DFT results

Q: What does LDA give for vanadium monoboride (VB) (Fm3̄m)?
A: The DOS(EF) is 0.263 states/eV per atom and the average vF is 4.438 10⁵ m/s.

Q: What does PBEsol give for LuTaO4 (P-4m2) (at 4.5 GPa)?
A: The V/N is 10.6 Å^3/atom.
In experiments on LuTaO4 (P2/c) at ambient pressure, the volume is 11.92 Å³/atom (diffraction).

Q: What does r2SCAN give for Ag2ZnSiH8 (P3m1)?
A: The crystal density is 3.097 g/cm³, the mean distance to the closest neighbouring atom is 1.601 Å, the unit-cell edge length a is 4.699 Å, the lattice constant c is 8.894 Å and the average distance from the Si site to its 4 nearest neighbors is 1.496 Å.

Q: What does PBEsol give for PbGeSi₂O₈ (P3m1)?
A: The hole effective mass (harmonic mean over directions) is 2.303 m_e.

Q: What does PBE give for Ni3Sb (Fm-3m) (on the lattice of Ni3Al)?
A: The magnetic moment per atom is 0.00 μB per atom.

Task: estimate the PBE result for CdZnHg₃SeTe₄ (Cm).
Answer: distance from selenium to the closest atom in its first coordination shell 2.715 Å and maximum first-shell bond length around selenium 2.739 Å

Task: estimate the MACE-MPA-0 (machine-learned potential) result for Ba2FeSnO6 (P4/mmm).
Answer: B0 119 GPa

Task: estimate the PBE result for Cu₂FCl (P4/mmm) (at 8 gigapascals) (remark: doubtful).
Answer: density of electronic states g(E) within roughly 0.2 eV on either side of the Fermi level 0.041 states/eV per atom

Q: What does LDA give for AlB2-type yttrium disilicide (+3% (0001) biaxial strain)?
A: The softest optical mode frequency at q = 0 (negative if unstable) is 149.3 cm^-1.

Task: estimate the PET-OMAD-S (machine-learned potential) result for ordered HgS₀.₈₇₅Se₀.₁₂₅ (P3m1) (remark: without LO-TO splitting).
Answer: ω_max(Γ) 282 cm^-1

Q: What does MEAM (force field) give for Co₃Mn (Pm3̄m)?
A: The polycrystalline shear modulus in the Voigt-Reuss-Hill approximation is 73.24 GPa, the isotropic Young's modulus in the Voigt–Reuss–Hill (VRH) scheme is 194.7 GPa, the elastic modulus C11 is 260.1 GPa, the elastic modulus C12 is 154.9 GPa, the elastic modulus C44 is 91.41 GPa and the Poisson's ratio (Hill) is 0.329.

Q: What does AM05 give for GaCu₇ (P2/m)?
A: The theoretical band gap is 0.00 eV.

Task: estimate the PBEsol result for Mg4Ta2S9 (P-3c1) (remark: doubtful).
Answer: static dielectric constant 28.1

Q: What does rev-vdW-DF2 give for WRuP2I2 (P-6m2)?
A: The formation energy per atom is 0.20 eV per atom.

Task: estimate the PBEsol result for HgAgSbS₃ (Cc).
Answer: hole effective mass (harmonic mean over directions) 0.491 m_e

Q: What does r2SCAN give for Ti2ZrMoSi4 (Pm) (-3% uniaxial strain along [001])?
A: The theoretical band gap is 0.00 eV.

Q: What does PBEsol give for GaAlAs2 (P3m1) (+4.5% biaxial strain in the (0001) plane)?
A: The V/N is 24.6 Å^3/atom.

Task: estimate the PBEsol result for a two-dimensional crystal of molybdenum disulphide (MoS₂) (under an in-plane biaxial strain of +0.8%).
Answer: E_strained − E_unstrained 1.711 meV per atom and average in-plane stress σ2D (+ tensile, − compressive) 1.354 N/m

Task: estimate the GFN1-xTB (tight binding) result for bismuth(III) telluride (Bi₂Te₃) (R3̄m) (-2% (0001) biaxial strain).
Answer: V/N 29.9 Å^3/atom
Measurements on unstrained Bi2Te3 (R-3m) find a volume of 33.87 Å³/atom (diffraction).

Task: estimate the PET-OMat-S+D3(BJ) (machine-learned potential) result for SrH₄O₃ (Pmc2₁) (+1.6% (100) biaxial strain, out-of-plane dimension fixed).
Answer: E_strained − E_unstrained 1.457 meV per atom and average in-plane stress (σxx + σyy)/2 (tensile > 0) 1.508 GPa

Task: estimate the LDA result for a two-dimensional crystal of ordered PbS₀.₅Se₀.₅ (εxx = +4%, other strain components zero, x ∥ shortest lattice vector) (remark: doubtful).
Answer: ionization potential (IP) 4.73 eV

Task: estimate the PBEsol result for Ca2BiTaO6 (P21/c).
Answer: V/N 13.8 Å^3/atom

Q: What does AM05 give for In₂Ag (R3̄m)?
A: The ρλ figure of merit for basal-plane transport is 7.035 10⁻¹⁶ Ω m² and the c-axis resistivity–mean free path product is 8.354 10⁻¹⁶ Ω m².

Task: estimate the PBE result for Ti₃ZrHf₂H₆ (Pm) (uniaxial strain ε = +1.2% along [001]).
Answer: maximum first-shell bond length around hydrogen 2.411 Å and ⟨ε⊥⟩ -0.345 %

Task: estimate the LDA result for cesium bromide (CsBr) (Fm3̄m) (at the lattice parameters of CsCl) (remark: without LO-TO splitting).
Answer: ω_max(Γ) 111 cm^-1
Measurements on unstrained CsBr (Pm-3m) find a highest zone-centre phonon of 76.39 cm⁻¹ (measured phonon dispersion).

Q: What does PBEsol give for CuCaSi (P6̄2m)?
A: The elastic modulus C33 is 151.3 GPa, the elastic modulus C44 is 63.16 GPa, the Poisson's ratio (Hill) is 0.255, the vL (polycrystal) is 5.807 km s⁻¹, the speed of sound (shear waves, polycrystal) is 3.329 km s⁻¹ and the θD from elastic constants is 421.6 K.

Q: What does MACE-MPA-0+D3(BJ) (machine-learned potential) give for GaInPAs (Pmm2) (+0.75% (001) biaxial strain)?
A: The V/N is 24.5 Å^3/atom.

Q: What does PBE+D3(BJ) give for AlB7N8 (Pmm2)?
A: The V/N is 9.7 Å^3/atom.

Q: What does PBE give for Na₃SbSeS₃ (R3m) (-1.5% (0001) biaxial strain)?
A: The V/N is 24.4 Å^3/atom.

Task: estimate the r2SCAN result for HfAl₂PbO₆ (P4/mmm) (at 6 gigapascals).
Answer: electron band mass 0.56 m_e

Task: estimate the PBE result for Mn₂Ca₃O₇ (Cmcm).
Answer: theoretical band gap 0.34 eV
When Mn2Ca3O7 (Cmc21) is measured, the band gap is 1.29 eV (polycrystal, 295 K, diffuse reflectance).

Q: What does PBEsol give for Ir₃NdB₂ (P6/mmm) (+2.4% strain along [112̄0], no Poisson relaxation)?
A: The density of electronic states g(E) within roughly 0.2 eV on either side of the Fermi level is 1.350 states/eV per atom, the near-EF spin polarization is 87.63 %, the largest on-site spin moment is 3.119 Bohr magnetons, the E_strained − E_unstrained is 9.497 meV per atom and the σ_uniaxial (tensile > 0) is 9.329 GPa.